Calculated properties

Task: estimate the r2SCAN result for LaFeF$_{6}$ [No. 225].
Answer: volume 19.4 Å³/atom

Q: What does PET-OMAD-S+D3(BJ) (machine-learned potential) give for LuCoH$_{6}$ [No. 166]?
A: The volume is 6.6 Å³/atom.

Q: What does LDA give for GaAl$_{3}$N$_{2}$Bi$_{2}$ [No. 35]?
A: The volume is 19.1 Å³/atom.

Task: estimate the BEEF-vdW result for Hf$_{2}$Co [No. 140].
Answer: volume 18.0 Å³/atom

Q: What does PBEsol give for Ag$_{2}$Ga$_{2}$GeO$_{6}$ [No. 12]?
A: The volume is 12.6 Å³/atom.

Q: What does PBEsol give for KRbSrZn$_{2}$Se$_{4}$ [No. 8]?
A: The volume is 28.2 Å³/atom.

Task: estimate the LDA result for Ba2CdTe2F2 [P-4m2].
Answer: volume 26.4 Å³/atom

Task: estimate the r2SCAN result for NbTi$_{2}$C$_{2}$ [No. 166].
Answer: volume 12.4 Å³/atom

Task: estimate the r2SCAN result for KMgBi [No. 129] (external pressure of 4 GPa).
Answer: volume 29.5 Å³/atom

Q: What does LDA give for Ca$_{4}$ZnAl [No. 123]?
A: The volume is 27.9 Å³/atom.

Task: estimate the PET-OMAD-S+D3(BJ) (machine-learned potential) result for MgZnSi$_{2}$N$_{4}$ [No. 82].
Answer: volume 10.2 Å³/atom

Q: What does MACE-MPA-0 (machine-learned potential) give for MgHg$_{3}$S$_{2}$Te$_{2}$ [No. 160] (biaxially strained by +1% in the (0001) plane)?
A: The volume is 32.0 Å³/atom.

Q: What does PBEsol give for LiAuO$_{2}$ [No. 63]?
A: The volume is 12.5 Å³/atom.

Q: What does HSE06+D3(BJ) give for Sc2SnS4 [R-3m]?
A: The volume is 23.2 Å³/atom.

Task: estimate the r2SCAN+rVV10+SOC result for MgHg$_{3}$S$_{4}$ [No. 12].
Answer: volume 21.0 Å³/atom

Task: estimate the r2SCAN+SOC result for BaSrCdBr6 [Imm2].
Answer: volume 33.6 Å³/atom

Task: estimate the rVV10 result for Li2MgBr4 [Cmmm].
Answer: volume 23.5 Å³/atom

Experimentally, Si (Fd-3m) at ambient pressure has a volume of 20.02 Å³/atom (298 K, diffraction).
Q: What does PBEsol give for Si [C2/m] (at 0.5 GPa)?
A: The volume is 20.7 Å³/atom.

Q: What does r2SCAN+rVV10 give for Pt$_{3}$Ag$_{2}$Cu [No. 164]?
A: The volume is 15.0 Å³/atom.

Task: estimate the r2SCAN+D4 result for Zn$_{2}$Ga$_{2}$O$_{5}$ [No. 160] (biaxially strained by -1.5% in the (10$\bar{1}$0) plane).
Answer: volume 10.7 Å³/atom

Task: estimate the r2SCAN result for CdZn$_{4}$Se$_{2}$Te$_{3}$ [No. 160] (-1% axial strain in the [1$\bar{1}$00] direction).
Answer: volume 27.3 Å³/atom

Task: estimate the PET-OMat-S (machine-learned potential) result for InAlPAs [No. 156] (-4.5% axial strain in the [1$\bar{1}$00] direction).
Answer: volume 24.4 Å³/atom

Q: What does SevenNet-0 (machine-learned potential) give for Pd$_{2}$InAl [No. 225]?
A: The volume is 16.5 Å³/atom.

Q: What does r2SCAN give for CsRb$_{3}$K$_{2}$As$_{2}$ [No. 156] (+1% axial strain in the [0001] direction)?
A: The volume is 41.9 Å³/atom.

Task: estimate the LDA result for MgZr$_{3}$Ir$_{2}$NiAl$_{2}$ [No. 38].
Answer: volume 16.5 Å³/atom

Task: estimate the r2SCAN+rVV10+SOC result for YNiB2 [Amm2] (at 6 GPa).
Answer: volume 13.0 Å³/atom

Task: estimate the r2SCAN+rVV10 result for CrWCu$_{8}$ [No. 10].
Answer: volume 11.9 Å³/atom

Task: estimate the PBEsol result for ScPb$_{2}$NbO$_{6}$ [No. 38].
Answer: volume 13.7 Å³/atom

Q: What does r2SCAN give for Mg$_{2}$Cd$_{4}$SeTe$_{5}$ [No. 156]?
A: The volume is 33.6 Å³/atom.

Task: estimate the MS2 result for InGa$_{2}$AlP$_{4}$ [No. 111] (biaxially strained by +0.5% in the (001) plane).
Answer: volume 21.9 Å³/atom

Q: What does HSE06 give for LaAu$_{2}$Zn$_{2}$ [No. 139] (+0.5% axial strain in the [001] direction)?
A: The volume is 21.2 Å³/atom.

Task: estimate the PET-OMat-S (machine-learned potential) result for GaAlNAs [No. 17] (biaxially strained by +1% in the (010) plane).
Answer: volume 16.7 Å³/atom